crystal & space group & case & theory & remark & result & lab value \\
\hline
hexagonal CoRu$_3$ & P6$_3$/mmc & - & r2SCAN & - & bulk modulus 288 GPa & - \\
monoclinic NaFeAs$_2$O$_7$ & P2$_1$/c & - & r²SCAN+U & - & formation energy from the elements -1.65 eV atom⁻¹ & - \\
Hg3W2O9 & P21/m & (001) surface & r2SCAN & - & depth of the conduction band minimum below the vacuum level in semilocal DFT 4.07 eV; ionization potential (semilocal DFT) 6.47 eV & - \\
hexagonal Sc$_8$Te & P-62m & - & r²SCAN+rVV10 & - & volume 24.2 A^3/atom & - \\
delta′-dititanium nitride & I4$_1$/amd & treated as non-magnetic & r²SCAN+rVV10 & - & volume 12.5 A^3/atom & Ti2N (I41/amd): volume = 12.58 Å³/atom (diffraction) \\
triclinic Ge$_3$Si$_{13}$ & P1 & - & HSE06 & - & total magnetic moment per atom 0.00 μB per atom & - \\
rhombohedral Mg$_3$Sc$_4$O$_9$ & R3 & - & r2SCAN & - & total magnetic moment per atom 0.00 μB per atom & - \\
monoclinic GdPd$_3$As$_2$ & C2/m & - & r2SCAN & - & elastic shear modulus 39 GPa; elastic modulus 105 GPa & - \\
Hf2ZrNi4Si4 & Immm & - & PBEsol & - & formation energy from the elements -0.95 eV atom⁻¹ & - \\
Na4Ni5O10 & P-1 & - & r²SCAN+U & the magnetic order is undecided & total magnetic moment per atom 0.00 μB per atom & - \\
orthorhombic LaGaSn & Cmcm & - & r²SCAN+rVV10 & - & volume 28.1 A^3/atom & - \\
infinite-layer LaNiO$_2$ & - & - & r2SCAN & - & total magnetic moment per atom 0.00 μB per atom & - \\
monoclinic Y$_5$ScN$_6$ & C2/m & - & r2SCAN & - & total magnetic moment per atom 0.00 μB per atom & - \\
alpha-yttrium pyrosilicate & P-1 & - & r²SCAN+U, at the ground state's structure & - & estimated energy of the trivalent cerium 5d state below the bottom of the conduction band 0.68 eV & - \\
NaBi & P4/mmm & - & r²SCAN+rVV10 & - & volume 27.7 A^3/atom & - \\
ScZr2In & P4/mmm & (111) surface & r²SCAN+rVV10 & - & work function Φ 4.04 eV & - \\
orthorhombic NaAg$_3$O$_2$ & Ibam & - & r2SCAN & - & theoretical density 6.61 g/cm3; formation energy with respect to competing phases -25 meV atom⁻¹; E$_{coh}$ per atom 3.13 eV atom⁻¹ & - \\
tetragonal ThNi$_2$Si$_2$ & P4/nmm & (100) face, treated as non-magnetic & r2SCAN & - & specific surface energy 1.77 J m-2 & - \\
Pd23HgSb12Te12 & R3 & - & r2SCAN & - & theoretical density 9.06 g/cm3; formation energy with respect to competing phases 28 meV atom⁻¹; E$_{coh}$ per atom 3.55 eV atom⁻¹; density of states at the Fermi level 0.42 per eV per atom & - \\
orthorhombic Ti$_3$MoRh & Cmcm & - & r2SCAN & - & formation energy from the elements -0.45 eV atom⁻¹ & - \\
orthorhombic BaCdAl$_4$O$_8$ & Imm2 & - & HSE06 & - & formation energy from the elements -2.85 eV atom⁻¹ & - \\
cubic Pr$_7$UN$_8$ & Fm-3m & - & r²SCAN+rVV10 & - & volume 17.0 A^3/atom & - \\
monoclinic Zn$_4$V$_2$O$_9$ & P2$_1$ & Na-for-Zn substitution (Na$_\text{Zn}$) & r²SCAN, against HSE06's band edges & - & acceptor ionization energy 0.85 eV; depth ΔE of the deepest defect level from the closer of E$_c$ and E$_v$ 0.85 eV & - \\
tetragonal Sc$_2$Mg$_2$Ti & I4/mmm & - & r2SCAN & - & total magnetic moment per atom 0.00 μB per atom & - \\